First-principles data

Crystal  Space group  Case  Method  Remark  Result  expt.
fergusonite lanthanum orthoniobate  C2/c, #15  -  PBEsol  without LO-TO splitting  highest Γ-point phonon frequency 783 cm-1  highest zone-centre phonon = 803 cm⁻¹ (at room temperature, by Raman spectroscopy, on a polycrystal)
ScSbTi4O11  Cm, #8  -  PBEsol  -  hole eff. mass (directional harmonic avg.) 1.936 mₑ; highest Gamma-point phonon wavenumber of the calculated cell 916.1 cm-1  -
Ga9NAs8  P31m, #157  -  PBEsol  without LO-TO splitting  highest Γ-point phonon frequency 468 cm-1  -
Ti2InO  P63/mmc, #194  -  SG4  -  minimum optical phonon frequency ω_min at the Γ point (imaginary modes negative) 64.67 cm-1  -
RuIr7  Fm-3m  -  PBEsol  -  ΔH_f 0.0 eV per atom  -
LiCu2Si  Fm-3m, #225  -  PET-OMAD-S (machine-learned potential)  -  incompressibility 108 GPa  -
Cd5ZnS3Se3  R3, #146  -  DD-RSH-CAM  -  calculated energy gap 2.2 eV  -
HfSn2O6  P-31m, #162  +1.2% uniaxial strain along [0001]  N12  -  calculated energy gap 3.2 eV  -